Calculated properties

[DFT (PBEsol)] tetragonal intermetallic Ag2AuIn (space group P4/mmm, no. 123): volume = 17.8 Å³ per atom
[PET-OMat-S (machine-learned potential)] monoclinic SrAsH (space group P21/m, no. 11): volume = 22.6 Å³ per atom
[DFT-LDA] tetragonal intermetallic TaNi (space group P4/mmm, no. 123): elastic constant C13 = 192.7 GPa, elastic constant C33 = 345.6 GPa, elastic constant C44 = 119.5 GPa, Poisson's ratio (Hill average) = 0.382, longitudinal speed of sound in a polycrystal = 4.676 km/s, transverse speed of sound in a polycrystal = 2.042 km/s
[DFT (PBEsol)] rhombohedral magnesium beryllium cadmium sulfide (Mg2BeCdS4) (space group R3m, no. 160) (remark: without LO-TO splitting): top optical phonon = 620 cm⁻¹
[r2SCAN+D4] monoclinic Ca2OBrI (space group C2/m, no. 12): lowest optical phonon at the zone centre (negative if imaginary) = 45.05 cm⁻¹, mean electronic relative permittivity = 3.327, long-wavelength refractive index (mean over directions) = 1.824
[r2SCAN meta-GGA] monoclinic intermetallic Mg2TiPb (space group C2/m, no. 12): volume = 20.5 Å³ per atom
[HSE06 hybrid DFT] hexagonal calcium palladium copper phosphide (Ca2PdCuP2) (space group P-6m2, no. 187): density of states within about 0.2 eV of the Fermi level = 0.163 states/eV per atom
[DFT (PBEsol)] MgTiRuIr (space group F-43m) (remark: without LO-TO splitting): top optical phonon = 349 cm⁻¹
[HSE06 hybrid DFT] KBiO2 (space group C2/c): calculated smallest direct gap = 2.719 eV
[r2SCAN meta-GGA] trigonal intermetallic SrYZn2Ga2 (space group P-3m1, no. 164): volume = 22.3 Å³ per atom
[MACE-MPA-0 (machine-learned potential)] cubic intermetallic Nb3Rh (space group Fm-3m, no. 225): lowest optical phonon at the zone centre (negative if imaginary) = 155.3 cm⁻¹
[DD-RSH-CAM] hexagonal lanthanum oxide, +2% uniaxial strain parallel to [1-100]: calculated band gap = 6.24 eV [expt.: unstrained La2O3 (P-3m1): band gap = 5.34 eV (optical spectra)]